First-principles data

Pb2Ca2Sb2Se (space group I4/mmm); DFT-r2SCAN; mean atomic volume 34 Å³/atom
NaLiBa<sub>2</sub>Nb<sub>4</sub>O<sub>12</sub> (space group I4/mmm), at 9 GPa; CHGNet 0.3.0 (machine-learned potential); mean atomic volume 13 Å³/atom
C<sub>4</sub>N<sub>5</sub>S<sub>3</sub> (space group P-1), at 4 GPa; r²SCAN+D3(BJ)-ATM; mean atomic volume 12 Å³/atom; vs experimental value: C4N5S3 (P-1) at ambient pressure: volume 13.91 Å³/atom (293 K, diffraction)
Mn5Fe4Rh (space group P4/mmm); optPBE-vdW; mean atomic volume 12 Å³/atom